AlBO3 [R-3c], on the lattice of GaBO3 by DFT-PBE -> mean NN distance 1.527 Å, average nearest-neighbor distance at the 6-coordinate Al site 2.016 Å
KMgAs [#129], -1.5% biaxial strain in the (100) plane by DFT-PBE -> volume 26.8 Å3/atom
MnFe₂Si [#166], -2% biaxial strain in the (11-20) plane by DFT-PBE (remark: doubtful) -> net magnetization 0.00 μB per atom [measured: unstrained MnFe2Si (Fm-3m): saturation moment per atom = 0.4625 μB (2 K, spontaneous magnetization)]
NdGeSi [#74], -4.5% biaxial strain in the (001) plane, other dimensions held by DFT (LDA) (remark: doubtful) -> average DOS within approximately ±0.2 eV of the Fermi level 3.876 states/eV per atom, electron spin polarization in an energy window around EF 88.86 %
CoNi7SiGe7 [Cm], +0.75% biaxial strain in the (100) plane by DFT-PBEsol -> energy difference ΔE with respect to the unstrained lattice 0.702 meV atom⁻¹, mean in-plane normal stress in the tension-positive convention 1.301 GPa
La4Y2O9 [C2/m] by DFT-PBE -> computed minimum direct band gap 4.022 eV
Cs₂SbNbO₆ [#123] by MACE-MPA-0 (machine-learned potential) (remark: without LO-TO splitting) -> highest optical phonon frequency at Γ 586 cm⁻¹
TiTa2W2C5 [Imm2] by DFT-r2SCAN -> volume 10.6 Å3/atom
CuAlI4, sheet, +1% biaxial strain in its plane by DFT-PBE -> electron band mass 0.66 mₑ
Zr3N2O3 [Cmcm], +0.5% uniaxial strain along [001] by PET-OMAD-S (machine-learned potential) -> energy difference ΔE with respect to the unstrained lattice 0.287 meV atom⁻¹, stress along the uniaxial loading direction (positive for tension) 1.252 GPa
Fe₂AlO₄ spinel, +3.6% shear strain between [001] and [110] by DFT-PBEsol (remark: doubtful: the average over energy may be far from the value at the Fermi level itself, and can even change the other way) -> electron spin polarization in an energy window around EF -70.97 %
SiGa [#119] by DFT-PBEsol -> volume 16.7 Å3/atom
SnPt₂Se₆ [#164], -2.4% uniaxial strain along [1-100] by DFT-PBE (remark: doubtful) -> average DOS within approximately ±0.2 eV of the Fermi level 0.152 states/eV per atom
ZrTi₂VSi₄ [#47], at 12 GPa by DFT-r2SCAN -> cell length a 3.532 Å, cell length b 4.157 Å, unit-cell edge length c 7.511 Å, density 5.275 g/cc, mean NN distance 2.542 Å, shortest Si–neighbor distance in the first coordination shell 2.498 Å
GeBi₄Te₇ [#164], -0.75% uniaxial strain along [1-100] by GFN1-xTB (tight binding) -> energy difference ΔE with respect to the unstrained lattice 0.166 meV atom⁻¹, stress along the uniaxial loading direction (positive for tension) -0.282 GPa
MoCoSi [#216] by DFT-PBE -> net magnetization 0.25 μB per atom
hexagonal diamond Si [P63/mmc], -0.5% uniaxial strain along [1-100] by GW (G0W0@PBE) -> computed VBM–CBM gap 0.87 eV [measured: unstrained Si (4H, P63/mmc): optical gap = 1.2 eV (single crystal)]
ZrCoH3 [Cmcm], spins ferromagnetic by DFT-PBEsol (remark: doubtful: the k-mesh, or the interpolation on it, may be too coarse) -> cell length a 3.519 Å, cell length b 10.26 Å, unit-cell edge length c 4.231 Å, density 6.662 g/cc [measured: ZrCoH3 (Cmcm): a = 3.527, b = 10.463, c = 4.343 Å (powder, 298 K, diffraction, on the paper's own axes), density = 6.5 g/cm³]
In₃AlAs₄ [#160], +1.5% biaxial strain in the (0001) plane, other dimensions held by CHGNet 0.3.0+D3(BJ) (machine-learned potential) -> energy difference ΔE with respect to the unstrained lattice 3.553 meV atom⁻¹, mean in-plane normal stress in the tension-positive convention 1.377 GPa
Y₂HfSiO₇ [#8], +1% uniaxial strain along [001] by DFT (LDA) -> cell length a 6.733 Å, cell length b 9.021 Å, unit-cell edge length c 5.174 Å, density 5.337 g/cc, mean NN distance 1.841 Å, shortest Si–neighbor distance in the first coordination shell 1.630 Å
FeCoNi₂B₄ [#25], +3% shear strain between [100] and [010] by DFT-PBE -> mean NN distance 1.952 Å, shortest Fe–neighbor distance in the first coordination shell 2.076 Å, distance from Fe to its farthest first-shell neighbor 2.175 Å
Sb2SSeTe [R3m] by PBE+D3(BJ) -> lowest zone-center optical phonon frequency (negative if imaginary) 49.97 cm⁻¹
ZB indium monoarsenide, -2.4% biaxial strain in the (001) plane, other dimensions held by DFT-PBE -> energy difference ΔE with respect to the unstrained lattice 12.20 meV atom⁻¹, mean in-plane normal stress in the tension-positive convention -2.901 GPa
CdBi₄Te₇ [#164] by GFN1-xTB (tight binding) -> volume 29.9 Å3/atom